Calculated properties

Formula; Symmetry; Case; measured; Theory; Remark; Result
K3WO3F3; R3; Cl substituting for O, 1 in 9; -; HSE06; doubtful: the result may have an error that comes from the set-up or the analysis; max. atomic spin moment m_s 0.425 μ_B
LaNiO₆I; P312; -; -; HSE06; -; max. atomic spin moment m_s 1.742 μ_B
beta-RbCrCl₃ (100) surface; -; 12.0 Å thick film; -; r²SCAN; not the ground state; max. atomic spin moment m_s 3.594 μ_B
VSnPtS₆ (vanadium tin platinum sulfide); Cm; -; -; HSE06+D3(BJ); -; "max. atomic spin moment m_s 1.287 μ_B; density of states N(E) averaged over approximately E_F ± 0.4 eV 0.108 states/eV per atom; spin polarization around the Fermi energy 42.56 %"
BaMnPtO₆ (barium manganese platinum oxide); P312; -; -; HSE06; -; max. atomic spin moment m_s 2.668 μ_B
CdMn₂Br₆ (cadmium manganese bromide); P3̄1m; sheet, 2L; -; LDA; -; max. atomic spin moment m_s 4.271 μ_B
BaCuCrTe₃ (barium copper chromium telluride); P2₁/m; -; -; HSE06; -; max. atomic spin moment m_s 3.467 μ_B
Li₂NiO₂ (lithium nickel oxide); -; (0001) film, film thickness ~10 Å; -; OFR2; -; max. atomic spin moment m_s 1.542 μ_B
corundum-type Ga₂O₃; -; substitutional W on the Ga site, substitution level 1/16; -; r²SCAN; doubtful; max. atomic spin moment m_s 1.621 μ_B
GeSb₄S₇; P2₁/m; substitutional P on the S site (site 6 of 7), substitution level 1/28; -; r²SCAN; -; max. atomic spin moment m_s 0.178 μ_B
HMnOCl; Cmc2₁; -; -; r²SCAN; -; max. atomic spin moment m_s 4.383 μ_B
wolframite-type NiWO₄; -; -; ordered moment = 2.25 μB (single crystal, for Ni, single-crystal neutron diffraction); r2SCAN+rVV10; not the ground state; max. atomic spin moment m_s 1.679 μ_B
Cs₂ReFBr₅; I4mm; -; -; r2SCAN+D3(BJ)-ATM; not the ground state; max. atomic spin moment m_s 1.618 μ_B
H4MnPO5F; P-1; -; -; r2SCAN+rVV10; -; max. atomic spin moment m_s 4.425 μ_B
CoI₂O₆; P2₁; -; -; r2SCAN+rVV10; -; max. atomic spin moment m_s 2.632 μ_B
CaMnF₆ (calcium manganese fluoride); R3̄; -; -; PBEsol; -; max. atomic spin moment m_s 2.478 μ_B